DFT results

- Mg2La3Pt2AuIn (space group #38), (010)-oriented surface, 19.7 Å slab: r²SCAN surface energy 1.15 J/m²
- MgV2O5 (space group #63): HSE lattice constant a 3.655 Å, lattice constant b 10.02 Å, lattice constant c 11.02 Å, density 3.394 g/cm³, mean distance to the nearest neighbour 1.790 Å, mean distance from Mg to its 6 nearest neighbours 2.120 Å [expt.: a = 3.692 Å (X-ray diffraction, on the paper's own axes)]
- V7Co (space group #139), (100)-oriented surface, 8.2 Å slab: HSE12s work function 4.78 eV
- ordered Cd0.5Zn0.5S (space group #31), (110)-oriented surface, 10.2 Å slab: r2SCAN+rVV10+SOC calculated band gap 2.19 eV
- MgPb3Sn2Te6 (space group #2), neutral missing Pb atom (site 2 of 2), supercell size: 36 atoms, reference: pure elements: r²SCAN formation energy 1.45 eV
- Cu2ZnAl2 (space group #59), (100)-oriented surface, 6.1 Å slab: HSE (remark: doubtful) work function 4.42 eV
- KScRu2O6 (space group #44), (100)-oriented surface, 5.6 Å slab: HSE (remark: doubtful: it includes the strain energy of another functional's geometry) surface energy 0.54 J/m²
- HfPdGa2 (space group #62), (100)-oriented surface, 16.3 Å slab: r2SCAN+SOC (remark: doubtful: it includes the strain energy of another functional's geometry) surface energy 1.87 J/m²
- MgRuGa, (110)-oriented film, thickness ~14 Å, Sn replacing the outermost Ga atoms: GGA-PBEsol density of states within about 0.2 eV of the Fermi level 0.768 states/eV per atom
- Ca2LaAlN (space group #123), neutral missing Al atom, supercell size: 30 atoms, reference: pure elements: r²SCAN formation energy 0.82 eV
- TaVSi (space group #62), (001)-oriented surface, 15.7 Å slab: LDA density of states within about 0.2 eV of the Fermi level 0.587 states/eV per atom
- Heusler ScPd2Al (space group Fm-3m), (110) surface, 6.7 Å film: HSE work function 4.12 eV